First-principles data

With DD-r2SCANH, we obtain for Hf2Ni2AlAs (space group I-42d) (+2% uniaxial strain along [001]) a calculated smallest direct gap of 0.828 eV.
Calculations on tetragonal ZnRhSr₂N (space group P4/mmm) with HSE yield a density of states within about 0.2 eV of the Fermi level of 0.247 states/eV per atom.
With PET-MAD-S 1.6 (machine-learned potential), we obtain for monoclinic Cu₄KRbCl₄I₂ (space group Pm) a formation energy of -1.08 eV/atom.
With MACE-MPA-0 (machine-learned potential), we obtain for monoclinic Ni₃GeSe₄ (space group Pc) a transverse speed of sound in a polycrystal of 1.541 km/s and an elastic Debye temperature of 192.2 K.
Calculations on cubic SnIrZrLi (space group P4̄3m) with PET-OMAD-S (machine-learned potential) yield a formation energy of -0.53 eV/atom.
Calculations on Zr4NiGaN2 (space group P-6m2) with LAK yield a density of states within about 0.2 eV of the Fermi level of 0.693 states/eV per atom.
With r2SCAN0, we obtain for SiO2 (space group Ama2) (at 8 GPa) a calculated smallest direct gap of 9.367 eV. In the lab, SiO2 (P42/mnm) at ambient pressure shows an optical gap of 8.75 eV (single crystal, 290 K, optical absorption threshold).
With AM05, we obtain for tetragonal GaNa₃I₄ (space group I4/mmm) (uniaxial strain ∥ [110]: +3%) a calculated smallest direct gap of 2.117 eV.
With r²SCAN, we obtain for orthorhombic gallium orthovanadate (GaVO₄) (space group Cmcm) (uniaxial strain ∥ [100]: +0.75%) a calculated smallest direct gap of 3.546 eV.
With r²SCAN, we obtain for D03 GaFe₃ (remark: doubtful) a volume of 12.3 Å³/atom. Experiment gives GaFe3 (Pm-3m) a volume of 12.45 Å³/atom (diffraction).
Calculations on cubic strontium zinc tungstate (Sr₂ZnWO₆) (space group Fm3̄m) with AM05 yield a calculated band gap of 2.74 eV.
Calculations on hexagonal molybdenum digermanide (MoGe₂) (space group P6₂22) (+1.5% (0001) biaxial strain) with HSE yield a volume of 15.1 Å³/atom. Measurements on unstrained MoGe2 (Pnma) find a volume of 15.65 Å³/atom (diffraction).
Calculations on trigonal TaTiS₂Te₂ (space group P3m1) with r2SCAN+D3(BJ) yield a volume of 23.0 Å³/atom.
Calculations on orthorhombic chromium dichloride (CrCl₂) (space group Cmc2₁) with SevenNet-0+D3(BJ) (machine-learned potential) (remark: not the ground state) yield a bulk modulus of 15 GPa.
Calculations on Ag2GeTe3 (space group Cmc21) with GGA-PBEsol yield a volume of 30.3 Å³/atom.
With r2SCAN+D3(BJ), we obtain for monoclinic Hf₃Se₄Te₂ (space group C2/m) (under 2 GPa) a volume of 25.7 Å³/atom.
Calculations on orthorhombic SnTi₃N (space group Cmcm) with PBEsol+DMFT yield a calculated band gap of 0.00 eV.
Calculations on monoclinic Al₂Zn₂SiGeO₈F₂ (space group C2) with SevenNet-0+D3(BJ) (machine-learned potential) yield a volume of 10.4 Å³/atom.
With SevenNet-0 (machine-learned potential), we obtain for Re3Ir (space group Pm-3m) (on the lattice of Mn3Ir) a longitudinal speed of sound in a polycrystal of 6.820 km/s, a transverse speed of sound in a polycrystal of 2.262 km/s and an elastic Debye temperature of 334.8 K.
Calculations on MnB2GeO6 (space group R-3) (spins alternating (10-11) planes) with HSE yield a volume of 9.2 Å³/atom.
With r²SCAN, we obtain for tetragonal AlSnIr₂Fe₂Ti₂ (space group P4̄m2) a density of states within about 0.2 eV of the Fermi level of 0.353 states/eV per atom, a spin polarisation near the Fermi level of 81.15 % and a largest spin moment on one atom of 1.026 μB.
With GGA-PBEsol, we obtain for Y2FeAu (space group P4/mmm) (+0.75% biaxial strain in the (001) plane) a lattice constant a of 3.432 Å, a lattice constant c of 6.937 Å, a density of 8.754 g/cm³, a mean distance to the nearest neighbour of 2.948 Å, a shortest distance from Au to its first shell of neighbours of 3.056 Å and a longest distance from Au to its first shell of neighbours of 3.468 Å.
Calculations on monoclinic Ni₂PtTiSi₄ (space group Pm) (-3% strain along the [001] axis, no transverse cell relaxation) with r²SCAN yield a density of states within about 0.2 eV of the Fermi level of 0.497 states/eV per atom, an energy relative to the unstrained cell of 9.462 meV/atom and a uniaxial stress, positive in tension of -7.316 GPa.
Calculations on monoclinic ScYLa₂O₆ (space group P2₁/c) (+1.6% (001) biaxial strain) with r²SCAN yield a calculated band gap of 4.64 eV.